Computed values

Formula & Symmetry & Case & Functional & Remark & Result & experiment \\
\hline
WMo3S7Te & P3m1 & -1% (0001) biaxial strain & PBE+D3(BJ) & - & unit-cell parameter a 3.157 angstrom; lattice parameter c 24.69 angstrom; density ρ 6.418 g/cm^3; mean nearest-neighbour distance 2.424 angstrom; shortest Te nearest-neighbour distance 2.696 angstrom; largest Te–ligand distance in the first coordination shell 2.696 angstrom & - \\
MnCoTe2S2 & Pm & +2.4% biaxial strain in the (001) plane & GGA-PBE & doubtful & unit-cell parameter a 5.187 angstrom; cell parameter along the b axis 3.761 angstrom; lattice parameter c 5.980 angstrom; density ρ 6.167 g/cm^3; mean nearest-neighbour distance 2.393 angstrom; shortest S nearest-neighbour distance 2.292 angstrom & - \\
Cr2WMoN4 & P3m1 & +0.8% (0001) biaxial strain & GGA-PBE & - & unit-cell parameter a 2.803 angstrom; lattice parameter c 21.80 angstrom; density ρ 9.848 g/cm^3; mean nearest-neighbour distance 2.093 angstrom; shortest N nearest-neighbour distance 2.046 angstrom; largest N–ligand distance in the first coordination shell 2.209 angstrom & - \\
Sn2Si & Imma & - & r²SCAN & - & unit-cell parameter a 4.333 angstrom; cell parameter along the b axis 4.380 angstrom; lattice parameter c 18.73 angstrom; density ρ 4.961 g/cm^3; mean nearest-neighbour distance 2.634 angstrom; shortest Sn nearest-neighbour distance 2.633 angstrom & - \\
TiTa2Al9 & Fmmm & - & GGA-PBEsol & - & unit-cell parameter a 5.406 angstrom; cell parameter along the b axis 8.532 angstrom; lattice parameter c 16.21 angstrom; density ρ 5.796 g/cm^3; mean nearest-neighbour distance 2.693 angstrom; shortest Ti nearest-neighbour distance 2.674 angstrom & - \\
CuAu-ordered Ga2PAs & - & - & GGA-PBEsol & - & unit-cell parameter a 3.920 angstrom; lattice parameter c 5.550 angstrom; density ρ 4.776 g/cm^3; mean nearest-neighbour distance 2.387 angstrom & - \\
LuMnIn2Ga2 & Cmcm & - & GGA-PBE & - & unit-cell parameter a 4.407 angstrom; cell parameter along the b axis 18.72 angstrom; lattice parameter c 6.120 angstrom & - \\
NiAs-type TiSb & P63/mmc & - & GGA-PBEsol & - & unit-cell parameter a 3.981 angstrom; lattice parameter c 6.210 angstrom; density ρ 6.610 g/cm^3; mean nearest-neighbour distance 2.774 angstrom & a = 4.103, c = 6.284 Å (diffraction) \\